Calculated properties

HSE06 run on α-SbO2 finished: theoretical band gap = 3.29 eV [observed: band gap = 3.26 eV (powder, UV-vis absorption at room temperature)]
r2SCAN run on BaNi8As4 (301) surface [I4/m], spin polarization neglected finished: surface energy = 1.12 J/m²
r2SCAN run on YPtAs [P6_3/mmc] finished: bulk modulus = 122 GPa
r2SCAN+rVV10 run on LiBH3 [P2_1/c] finished: net moment = 0.00 μB per atom